Calculated properties

TiW2O8 (No. 12)
functional: rVV10
atomic volume: 14 A^3/atom

Mg2SnSiN4 (No. 121)
functional: r2SCAN+D3(BJ)
atomic volume: 12 A^3/atom

Ba2Au4ZnGaIn2 (No. 21)
functional: GGA-PBEsol
atomic volume: 24 A^3/atom

AgIr7 (No. 123), -1.5% equibiaxial strain in (110)
functional: r²SCAN
atomic volume: 14 A^3/atom

In3Al2As3Sb2 (No. 160)
functional: r2SCAN+SOC
atomic volume: 29 A^3/atom

Ti2NbAlC2 (No. 186)
functional: rev-vdW-DF2
atomic volume: 13 A^3/atom

Hf2ZrS4Se2 (No. 8)
functional: vdW-DF3-opt1
atomic volume: 23 A^3/atom

Cu2ZnSnS4 (I-42m)
functional: r2SCAN+SOC
atomic volume: 20 A^3/atom
observed: Cu2ZnSnS4 (I-4): volume = 20.02 Å³/atom (293 K, diffraction)